compound  symmetry  system  method  remark  result  experiment
K3ReC4N4O2  P-1  B substituting for C (site 1 of 2), 1 in 8  HSE06 hybrid DFT  -  calculated max. energy gap near EF 2.243 eV; calculated HOMO-LUMO gap 1.534 eV; net μ_spin per cell 1 Bohr magnetons; largest atomic spin magnetic moment 0.329 Bohr magnetons  -
La2SrS2F4  I4/mmm  As on the S site (As_S), 1 in 8  DD-r²SCANH  -  calculated max. energy gap near EF 2.062 eV; calculated HOMO-LUMO gap 2.062 eV; net μ_spin per cell 1 Bohr magnetons; largest atomic spin magnetic moment 0.610 Bohr magnetons  -
SnSr2I6  R-3m  In on the Sn site (In_Sn), 1 in 4  rVV10  doubtful: the moment doesn't fit the electron count, so bands are partly filled on this k-mesh  calculated max. energy gap near EF 1.095 eV; calculated HOMO-LUMO gap 0.000 eV  -
Zn2SSe  Pm  Cl on the S site (Cl_S) (site 1 of 3), 1 in 6  DFT (PBEsol)  -  calculated max. energy gap near EF 1.363 eV; calculated HOMO-LUMO gap 0.000 eV  -
BaCu2O2  I41/amd  -  r2SCAN meta-GGA  -  calculated max. energy gap near EF 1.575 eV; calculated HOMO-LUMO gap 1.575 eV  -
bixbyite indium sesquioxide  Ia-3  -  DSH  -  calculated max. energy gap near EF 3.650 eV; calculated HOMO-LUMO gap 3.650 eV  optical gap 3.7 eV
In3Al3P2Sb4  P1  neutral Al-on-In antisite (next to 4 Sb), 24-atom cell  r²SCANh  -  calculated max. energy gap near EF 0.962 eV; calculated HOMO-LUMO gap 0.962 eV  -
AlGa3PAs3  P3m1  -  GAM  -  calculated max. energy gap near EF 0.732 eV; calculated HOMO-LUMO gap 0.732 eV  -
In3Ga3S2Se4  P3m1  Sb substituting for Se (site 1 of 4), 1 in 12  r²SCAN+D3(BJ)  -  calculated max. energy gap near EF 0.510 eV; calculated HOMO-LUMO gap 0.000 eV  -
hexagonal yttrium indate  P63cm  Pt on the In site (Pt_In), 1 in 6  DFT-LDA  doubtful  calculated max. energy gap near EF 1.197 eV  undoped YInO3 (P63cm): band gap 3.8 eV (powder, diffuse reflectance edge)
Ga4P3Sb  P1  Sn on the Sb site (Sn_Sb), 1 in 4  HSE06 hybrid DFT  -  calculated max. energy gap near EF 0.339 eV; calculated HOMO-LUMO gap 0.000 eV  -
Al3PAs2  Pm  -  MS1  -  calculated max. energy gap near EF 1.874 eV; calculated HOMO-LUMO gap 1.874 eV  -
Zn7S5Te2  P1  P substituting for S (site 3 of 5), 1 in 10  HSE06 hybrid DFT  -  calculated max. energy gap near EF 1.817 eV; calculated HOMO-LUMO gap 0.000 eV  -
LiNbO3-type magnesium metatitanate  R3c  Zr on the Ti site (Zr_Ti), 1 in 8  B3PW91  -  calculated max. energy gap near EF 5.323 eV; calculated HOMO-LUMO gap 5.323 eV  undoped MgTiO3 (geikielite, R-3): band gap 3.7 eV
PbPdTh  F-43m  Pt on the Pd site (Pt_Pd), 1 in 8  HSE06 hybrid DFT  -  calculated max. energy gap near EF 0.432 eV; calculated HOMO-LUMO gap 0.432 eV  -
Bi2OS2  Cmme  I on the S site (I_S) (4-fold site), 1 in 12  HSE06+D3(BJ)  -  calculated max. energy gap near EF 1.257 eV; calculated HOMO-LUMO gap 0.000 eV  Bi2OS2 (P4/nmm): optical gap 0.99 eV (from a Tauc plot that assumes a direct transition, at an unstated temperature, by diffuse reflectance, on a powder)
Au2Cs3I  P4/mmm  Zn on the Au site (Zn_Au), 12.5% Zn  HSE06 hybrid DFT  doubtful: a missing or small moment may come from starting with too little spin, or none  calculated max. energy gap near EF 1.584 eV; net μ_spin per cell 0.000 Bohr magnetons; largest atomic spin magnetic moment 0.000 Bohr magnetons  -
GeSb4Se7  P-3m1  -  HSEsol  -  calculated max. energy gap near EF 0.341 eV; calculated HOMO-LUMO gap 0.341 eV  -
Cs3TeO4F  P-43m  -  DD-RSH-CAM  -  calculated max. energy gap near EF 8.218 eV; calculated HOMO-LUMO gap 8.218 eV  -
zinc-blende gallium(III) antimonide  -  -  PBE0  -  calculated max. energy gap near EF 1.497 eV; calculated HOMO-LUMO gap 1.497 eV  band gap 0.73 eV (zinc blende, 300 K, direct)
Au2AgCsSe2  C2/m  -  r2SCAN meta-GGA  -  calculated max. energy gap near EF 1.858 eV; calculated HOMO-LUMO gap 1.858 eV  -
Hg2SiTe4  I-4  Au on the Hg site (Au_Hg) (site 2 of 2), 1 in 10  PBEsol+D3  -  calculated max. energy gap near EF 0.619 eV; calculated HOMO-LUMO gap 0.000 eV  -
Zn2CaRb2Se4  C2/m  -  GW (G0W0@PBEsol)  -  calculated max. energy gap near EF 2.828 eV; calculated HOMO-LUMO gap 2.828 eV  -
LiO2 (lithium superoxide)  P21/c  neutral O vacancy (V_O) (4-fold site), 24-atom cell  DFT (PBEsol)  -  calculated max. energy gap near EF 3.810 eV; calculated HOMO-LUMO gap 0.000 eV  -
CuBS2  I-42d  -  sX-LDA  -  calculated max. energy gap near EF 2.726 eV; calculated HOMO-LUMO gap 2.726 eV  optical gap 3.61 eV (at an unstated temperature, by diffuse reflectance, on a powder)
palmierite-type Ba3Nb2O8  R-3m  -  RS-DDH  -  calculated max. energy gap near EF 7.117 eV; calculated HOMO-LUMO gap 7.117 eV  -
NaBiHf2O6  C2/m  V substituting for Hf, 1 in 6  HISS  -  calculated max. energy gap near EF 4.571 eV; calculated HOMO-LUMO gap 4.571 eV; net μ_spin per cell 1 Bohr magnetons  -
orthorhombic CZSiS  -  -  GW (G0W0@HSE06)  -  calculated max. energy gap near EF 2.722 eV; calculated HOMO-LUMO gap 2.722 eV  band gap 3.04 eV (orthorhombic, wurtzite-derived)
chalcopyrite silver aluminum disulfide  I-42d  Sn on the S site (Sn_S), 25% Sn  TASK  -  calculated max. energy gap near EF 1.337 eV; calculated HOMO-LUMO gap 1.337 eV  undoped AgAlS2 (chalcopyrite, I-42d): band gap 3.13 eV
TlScFr2Br6  Fm-3m  Cl on the Br site (Cl_Br), 1 in 24  MS0  -  calculated max. energy gap near EF 3.698 eV; calculated HOMO-LUMO gap 3.698 eV  -
ZnLiRbSe2  I-4m2  Sb on the Se site (Sb_Se), 1 in 18  CAM-B3LYP  -  calculated max. energy gap near EF 4.048 eV; calculated HOMO-LUMO gap 4.048 eV; net μ_spin per cell 1 Bohr magnetons; largest atomic spin magnetic moment 0.370 Bohr magnetons  -
BaV2O6 (barium metavanadate)  C2/m  N on the O site (N_O) (site 2 of 3), 1 in 36  HSE06 hybrid DFT  doubtful  calculated max. energy gap near EF 2.655 eV  -